Simulation summary

Formula & Space group & Case & Method & Remark & Work function [eV] & measured \\
\hline
PtPdMg2(010) surface & C2/m & film thickness 9.0 Å & GGA-PBE & - & 3.82 & - \\
Cu2GaAl2 & P3m1 & (11-20) surface, 6.2 Å film & rev-vdW-DF2 & - & 4.56 & - \\
MnFeGaBi & Pmn21 & (100) surface, 4.1 Å film & GGA-PBEsol & - & 4.31 & - \\
CrSi2-type TaGe2(0001) surface & - & film thickness 6.7 Å & GGA-PBEsol & - & 4.37 & - \\
zinc-blende NbN(110) surface & - & film thickness 16.8 Å & DFT-LDA & - & 4.50 & NbN (phase not stated): work function = 3.92 eV \\
HfSeTe & - & As substituting for Te in a sheet, 25% As & GGA-PBEsol & doubtful & 5.33 & - \\
HfTe2 & P-3m1 & free-standing 2D crystal, 2 layers thick & SCAN & - & 4.84 & - \\
MoP(11-20) surface & P-6m2 & film thickness 8.0 Å & GGA-PBEsol & - & 4.56 & - \\
ScAu2In & - & (110) surface slab, around 7 angstroms thick, outermost gold swapped out for lithium & GGA-PBEsol & - & 3.81 & - \\
Cu3Sn(100) surface & Pmmn & film thickness 4.3 Å & DFT-LDA & - & 4.69 & - \\
AuCuSn8(010) surface & C222 & film thickness 11.7 Å & GGA-PBE & - & 4.01 & - \\
Ni2AlAs & Pmc21 & (010) surface, 11.4 Å film & GGA-PBE & - & 4.66 & - \\
ZrPtSn & F-43m & (110) surface, 13.6 Å film & r2SCAN+D3(BJ) & - & 4.18 & - \\
Hf2NbN3(001) surface & Immm & film thickness 9.5 Å & GGA-PBEsol & - & 3.56 & - \\
TiRuGe & - & (001) surface slab, approximately 12 Å thick, indexed in the ordered unit cell, with W on the outermost Ti sites & DFT-LDA & - & 4.43 & - \\
PbGe(110) surface & F-43m & film thickness 6.8 Å & WC & - & 4.57 & - \\
TaNi3(100) surface & Pmmn & film thickness 6.4 Å & GGA-PBEsol & - & 4.68 & - \\
rock-salt TiC(001) surface & Fm-3m & film thickness 12.9 Å & r²SCAN & - & 4.55 & work function = 3.8 eV ((001) face, experiment quoted from Oshima et al.) \\
TaNbC2 & R-3m & (11-20) surface, 7.9 Å film & GGA-PBE & - & 3.91 & - \\
Cu2TlSe2(100) surface & I4/mmm & film thickness 7.6 Å & BLYP & - & 4.78 & - \\
Bi-I(11-20) surface & - & film thickness 9.2 Å & WC & - & 4.12 & Bi (rhombohedral, R-3m): work function = 4.4 eV (photoelectric) \\
NbV(010) surface & Cmmm & film thickness 9.3 Å & GGA-PBEsol & - & 4.14 & - \\
GeSb2Te4 & - & Si_Sb defect (site 1 of 2) in a sheet, 1 out of 8 & r²SCAN & doubtful & 5.13 & - \\
Co4Pd(010) surface & Immm & film thickness 7.1 Å & GGA-PBE & - & 4.60 & - \\